Within PBE, GaAlP2 (R3m, no. 160) (R3m ordered phase, 12% dissimilar pairs) is found to have a relative energy vs. the R3m ordering with 25% heteroatomic pairs of -0.557 meV atom⁻¹.
Within PBE, zinc-blende CdTe (F-43m, no. 216) ([111] axis strained uniaxially by -1%) is found to have a strain-induced change in total energy of 0.521 meV atom⁻¹ and an applied uniaxial stress (σ > 0 for tension) of -0.450 GPa.
AsGa2BN4 (Pm) was studied in PBE, where its theoretical band gap equals 0.45 eV.
Within LDA, GeSi2O6 (C222, no. 21) is found to have an average volume per atom of 14.4 Å3/atom.
Within PBEsol, Sc5AlN6 (C2/m, no. 12) is found to have an average volume per atom of 10.8 Å3/atom.
Within r2SCAN+rVV10, Nb2W2SSe7 (Pm) is found to have a density of states within about 0.4 eV of the Fermi energy of 0.410 states/eV per atom.
A free-standing 2D crystal of CaCl2 (uniaxially strained in-plane by -1.5%, normal to a shortest lattice vector) was studied in LDA, where its CBM depth below vacuum equals 2.75 eV.
Within PET-OMat-S+D3(BJ) (machine-learned potential), B-Ta2O5 (sheared by +4.5% between the [001] and [010] axes) is found to have a strain-induced change in total energy of 10.47 meV atom⁻¹ and a shearing stress (τ) of 6.080 GPa.
As measured, LiZnP (F-43m) has a band gap of 2.04 eV (optical measurement at room temperature). Within HSE06@PBE, Nowotny–Juza LiZnP is found to have a theoretical band gap of 1.94 eV.
In4PBiSb2 (Pmm2, no. 25) was studied in PET-OMat-S (machine-learned potential) (remark: without LO-TO splitting), where its highest-frequency Γ mode without LO–TO splitting equals 250 cm-1.
Within r2SCAN, ScAl2N3 (P6_3mc, no. 186) (in the GaAl2N3 lattice) is found to have a theoretical band gap of 3.56 eV.
Within PET-OMat-S (machine-learned potential), MnFeP2 (Cc, no. 9) is found to have a Hill shear modulus of 114.7 GPa, an E_VRH of 281.8 GPa, a frequency of the highest optical mode at Γ in the computed cell of 423.5 cm-1 and a total-energy difference E − E(ordered Pmn21) of -6.931 meV atom⁻¹.
Li4TaRh3O8 (R-3m, no. 166) was studied in vdW-DF2, where its theoretical band gap equals 0.00 eV.
MgZn2O3 (P63mc) (+2.4% uniaxial strain along [1-100]) was studied in PET-OMAD-S (machine-learned potential), where its strain-induced change in total energy equals 2.470 meV atom⁻¹ and its applied uniaxial stress (σ > 0 for tension) equals 2.865 GPa.
BaPbNb2O6 (P4/mmm) was studied in WC, where its density of states within about 0.2 eV of the Fermi energy equals 0.295 states/eV per atom.
In the lab, GaN (P63mc) shows a volume of 11.52 Å³/atom (diffraction). Within r2SCAN+D3(BJ)-ATM, wurtzite GaN (P6_3mc, no. 186) is found to have an average volume per atom of 11.3 Å3/atom.